Calculated properties

[r2SCAN+rVV10] C15H13NO3 (space group P-1): volume = 9 Å³/atom
[r²SCAN] Hf3Pd12Zr (space group P4/mmm): volume = 16 Å³/atom
[r2SCAN+U] MoO24P6V3 (space group P1): volume = 13 Å³/atom
[r2SCAN+U] CaF5V (space group C2/c): volume = 15 Å³/atom
[r²SCAN] NdRhSi3 (space group I4mm): volume = 18 Å³/atom
[r²SCAN] HfNiZn5 (space group P4/mmm): volume = 15 Å³/atom
[r²SCAN] HgPb2Y (space group P4/mmm): volume = 27 Å³/atom
[r2SCAN+rVV10] C12H12Cl2GaN (space group P2_1): volume = 11 Å³/atom
[r²SCAN] Ti3Fe3Ge2Si (space group P-62m): volume = 14 Å³/atom
[r²SCAN] GdLa3N4 (space group P1): volume = 18 Å³/atom
[r²SCAN] HfLa2MgO6 (space group R-3): volume = 13 Å³/atom
[r²SCAN] Cs2Ru(NO)Cl5·2H2O (space group P2_1/c): volume = 21 Å³/atom; vs observed: volume 20.13 Å³/atom (diffraction)
[r²SCAN] BaSn2Y (space group P4/mmm): volume = 32 Å³/atom
[r²SCAN] Ca2InMg3 (space group R-3m): volume = 27 Å³/atom
[r2SCAN+rVV10] C6H6Br2O3 (space group C2/c): volume = 12 Å³/atom; vs observed: volume 12.82 Å³/atom (293 K, diffraction)
[r2SCAN+rVV10] Ca3Te2Se (space group Immm): volume = 30 Å³/atom
[r²SCAN] Fe5Pt3 (space group Cmmm): volume = 14 Å³/atom
[r²SCAN] BaSn2YbZn2 (space group P-3m1): volume = 27 Å³/atom
[r²SCAN] Al2CrZr6 (space group P-62m): volume = 21 Å³/atom
[r2SCAN+rVV10] Br8H2KTc (space group P-1): volume = 30 Å³/atom
[r²SCAN] Al2Ga2La (space group P4/nmm): volume = 21 Å³/atom
[r2SCAN+U] CuO7RaTe2 (space group Ama2): volume = 15 Å³/atom
[r²SCAN] I4O12PdRa (space group P1): volume = 17 Å³/atom
[r2SCAN+rVV10] BaMg2Sb2 (space group I4/mmm): volume = 30 Å³/atom; vs observed: BaMg2Sb2 (P-3m1): volume 31.92 Å³/atom (diffraction)
[r²SCAN] AuGe4Rh3Y2 (space group P-4m2): volume = 18 Å³/atom
[r²SCAN] Hf2Ti3Fe2 (space group C2/m): volume = 17 Å³/atom
[r²SCAN] Ba3Ga2Sn7 (space group P2/m): volume = 31 Å³/atom
[r2SCAN+rVV10] SSe2 (space group P2_1): volume = 27 Å³/atom
[r2SCAN+rVV10] Rb3Te6U2Y (space group C2/m): volume = 38 Å³/atom
[r2SCAN+U] Ba3Mo2O9Sc (space group Cm): volume = 14 Å³/atom
[r²SCAN] B4O12Sc3Tm (space group P-1): volume = 10 Å³/atom
[r²SCAN] SrAl2SiO6 (space group C2/c): volume = 13 Å³/atom